crystal; symmetry; system; observed; method; calculated band gap [eV]
B2 RuAl; Pm-3m; -3% biaxial strain in the (001) plane; unstrained RuAl (Pm-3m): band gap 0 eV (metallic, no gap); WC; 0.00
c-BP; -; biaxially strained by -4.5% in the (111) plane, cell otherwise fixed; unstrained BP (zinc blende, F-43m): band gap 2.0 eV; PBE0; 2.38
fluorite CaF2; -; external pressure of 8 GPa; CaF2 (fluorite, Fm-3m) at ambient pressure: band gap 12.2 eV (low temperature); RPBE+D3; 8.34
Al1 B3 N4; P-43m; -; -; HSE06@PBE; 5.00
VCoSn intermetallic; F-43m; constrained to the NbCoSn lattice; -; LDA (VWN); 0.56
scandium indium nitride (Sc2InN3); I4/mmm; -; -; HSE06 hybrid DFT; 1.57
Ru3Ni intermetallic; P-6m2; -; -; r2SCAN meta-GGA; 0.00
rock-salt BaS; Fm-3m; at 1.5 GPa; BaS (rock salt, Fm-3m) at ambient pressure: band gap 3.8 eV (indirect); GW (G0W0@PBE); 3.43
tungsten phosphide (WP); I4_1md; -; WP (Pnma): band gap 0 eV (a metal, no gap); BLYP; 0.00
half-Heusler NbFeSb; -; external pressure of 6 GPa; NbFeSb (F-43m) at ambient pressure: band gap 0.51 eV (at an unstated temperature, from high-temperature transport measurements); GW (G0W0@PBE); 0.34
gallium indium nitride (Ga2InN3); I-4m2; -; -; PBE0@PBE; 2.37
indium aluminum nitride (InAl2N3); P3m1; -; -; GW (G0W0@PBE); 2.22
indium aluminum antimonide (InAl3Sb4); P-43m; -; -; HSE06@PBE; 1.45
zinc-blende BN; -; external pressure of 2 GPa; BN (zincblende, F-43m) at ambient pressure: band gap 6.36 eV (298 K); PBE+D3; 4.48
scandium aluminum nitride (ScAl3N4); P3m1; -; -; DFT (PBEsol); 3.01
yttrium scandium gallium nitride (YScGa2N4); P4mm; -; -; HSEsol; 1.48
strontium magnesium antimonide (SrMg2Sb2); P-3m1; (0001) biaxial strain, ε = +2%; -; r2SCAN meta-GGA; 1.18
As2 Ga1 In2 Sb1; I-4m2; -; -; DFT (PBEsol); 0.00
sodium nitride (NaN3); R-3m; (0001) biaxial strain, ε = -1.6%; -; DFT (PBEsol); 3.93
hexagonal LiO; -; -; optical gap 3.0 eV (powder, 295 K, UV/Vis diffuse reflectance); DFT (PBEsol); 2.14
cadmium mercury telluride (CdHgTe2); P-4m2; -; -; DFT (PBE); 0.00
Ag1 N2 P1; I-42d; -; -; DFT-LDA; 1.98
C2 Si1 Zr1; P3m1; -; -; B3LYP; 1.98
tin arsenide (SnAs); I4mm; constrained to the SnP lattice; -; DFT (PBEsol); 0.00
tetragonal BaO2; -; (001) biaxial strain, ε = +1.2%; -; vdW-DF2; 2.54
yttrium aluminum nitride (YAlN2); P3m1; biaxially strained by +3% in the (0001) plane, cell otherwise fixed; -; HSE06@PBE; 2.75
B1 BaTe; -; (110) biaxial strain, ε = +1%; -; HSE06@PBE; 2.15
NbRh intermetallic; P6_3/mmc; -; NbRh (phase not stated): band gap 0 eV (a metal, no gap); DFT (PBEsol); 0.00
potassium zinc antimonide (KZnSb); P-6m2; (0001) biaxial strain, ε = +1.5%; -; PBE0; 1.84
anatase TiO2; I4_1/amd; -; band gap 3.2 eV (anatase); r2SCAN meta-GGA; 2.53
zinc-blende InP; F-43m; +2.4% uniaxial strain along [111], other dimensions held; unstrained InP (F-43m): band gap 1.35 eV (300 K); PBE+D3(BJ); 0.43
aluminum sulfide (Al2S3); Cc; constrained to the Ga2S3 lattice; unstrained Al2S3 (P61): band gap 4.1 eV; DFT (PBEsol); 2.76